First-principles data

Experiment gives Pt3In (Pm-3m) a band gap of 0 eV (Cu3Au type, a metal, no gap). With LDA, we obtain for L12 Pt3In (Pm-3m, #221) a calculated energy gap of 0.00 eV.
With HSE03, we obtain for ScAlN2 (P4/nmm, #129) ((001) biaxial strain, ε_∥ = +2.4%, ε_⊥ = 0) a calculated energy gap of 1.13 eV.
Measurements on unstrained Ag (Fm-3m) find a band gap of 0 eV (a metal, no gap). With PBE+D3(BJ), we obtain for fcc metallic silver (-2% isotropic strain within the (001) plane) a calculated energy gap of 0.00 eV.
Measurements on unstrained GaP (zincblende, F-43m) find a band gap of 2.35 eV (0 K). With PBE0@PBE, we obtain for zincblende gallium monophosphide (F-43m, #216) ((001) biaxial strain, ε_∥ = -2.25%, ε_⊥ = 0) a calculated energy gap of 2.70 eV.
Calculations on dipotassium telluride (Fm-3m, #225) with HSE06@PBE yield a calculated energy gap of 2.94 eV.
Calculations on InAl3N4 (P3m1, #156) with PBE yield a calculated energy gap of 1.33 eV.
Calculations on Ba3CdF8 (Pm-3m, #221) with LDA yield a calculated energy gap of 4.48 eV.
In the lab, unstrained ZnS (2H, P63mc) shows a band gap of 3.91 eV (2 K, gap at Gamma). Calculations on wurtzite zinc monosulfide (P63mc, #186) (-3% isotropic strain within the (0001) plane) with GW (G0W0 from LDA) yield a calculated energy gap of 3.44 eV.
When GaN (P63mc) at ambient pressure is measured, the band gap is 3.39 eV (bulk). Calculations on hexagonal gallium mononitride (at p = 8 GPa) with WC yield a calculated energy gap of 2.13 eV.
Experiment gives unstrained CaF2 (Fm-3m) a band gap of 12.0 eV (approximate value). Calculations on calcium difluoride (Fm-3m, #225) (+3% isotropic strain within the (001) plane) with LDA yield a calculated energy gap of 6.77 eV.
Measurements on unstrained RuSi (P213) find a band gap of 0.31 eV (activated resistivity). With PBE, we obtain for CsCl-type RuSi (Pm-3m) (-0.75% uniaxial strain along [110]) a calculated energy gap of 0.00 eV.
Experiment gives unstrained SnO2 (P42/mnm) a band gap of 3.5 eV (approximate). Calculations on rutile tin(IV) oxide (P42/mnm, #136) (uniaxial strain ∥ [001]: +0.5%) with AM05 yield a calculated energy gap of 0.28 eV.
When MgSe (zincblende, F-43m) is measured, the band gap is 4.0 eV. With GLLB-SC, we obtain for NaCl-type magnesium selenide a calculated energy gap of 3.95 eV.
In the lab, C (diamond, Fd-3m) at ambient pressure shows a band gap of 5.5 eV. With HSE06@PBE, we obtain for carbon (Fd-3m, #227) (at p = 20 GPa) a calculated energy gap of 5.40 eV.
With PBEsol, we obtain for InAl2PAs2 (P3m1, #156) a calculated energy gap of 0.86 eV.
With r²SCAN, we obtain for MgCd3O4 (Pm-3m, #221) a calculated energy gap of 0.46 eV.
As measured, unstrained ZnSe (F-43m) has a band gap of 2.58 eV (298 K, direct). With HSE06@PBE, we obtain for cubic zinc monoselenide (uniaxial strain ∥ [001]: -1.6%) a calculated energy gap of 2.35 eV.
Measurements on PbBr2 (Pnma) find a band gap of 4.23 eV (from exciton spectrum). Calculations on plumbous bromide (Fm-3m, #225) with HSE06@PBE yield a calculated energy gap of 3.54 eV.
With GW (G0W0 from PBE), we obtain for ScInN2 (P-4m2, #115) (+2% isotropic strain within the (001) plane) a calculated energy gap of 2.15 eV.
In the lab, SiC (F-43m) shows a band gap of 2.3 eV (β, sphalerite, 298 K). With GFN1-xTB (tight binding), we obtain for zincblende carborundum a calculated energy gap of 1.93 eV.
Calculations on Rb2IBr (P4/mmm, #123) with HSEsol yield a calculated energy gap of 4.98 eV.
Experimentally, AlP (phase not stated) has a band gap of 2.45 eV (approximate). With HSE03, we obtain for aluminum monophosphide (I-4m2, #119) a calculated energy gap of 2.10 eV.
With HSE06@PBE, we obtain for Ga2AlP2As (Cm, #8) a calculated energy gap of 2.13 eV.
Calculations on Rb3TaO8 (I-42m, #121) with HSE06@PBE yield a calculated energy gap of 5.56 eV.
Calculations on MgLi2In (Fm-3m, #225) with r²SCAN yield a calculated energy gap of 0.00 eV.
With HSE06@PBE, we obtain for Ag2BrCl (P4/mmm) a calculated energy gap of 1.86 eV.
Calculations on half-Heusler titanium nickel stannide with WC yield a calculated energy gap of 0.45 eV.
With optB88-vdW, we obtain for BaAgAs (P63/mmc, #194) a calculated energy gap of 0.00 eV.
With HSEsol, we obtain for TaSbS2 (P-6m2, #187) a calculated energy gap of 0.00 eV.
With PBE, we obtain for TaWCo6 (P-6m2, #187) a calculated energy gap of 0.00 eV.
In experiments on unstrained BP (adamantine, F-43m), the band gap is 2.0 eV (300 K). Calculations on zinc-blende BP (F-43m) (-1.2% uniaxial strain along [111]) with PBEsol yield a calculated energy gap of 1.01 eV.
When unstrained PtS (P42/mmc) is measured, the optical gap is 1.4 eV (at an unstated temperature, by diffuse reflectance). With HSE06, we obtain for platinous sulfide (P42/mmc, #131) (-1% isotropic strain within the (001) plane) a calculated energy gap of 1.58 eV.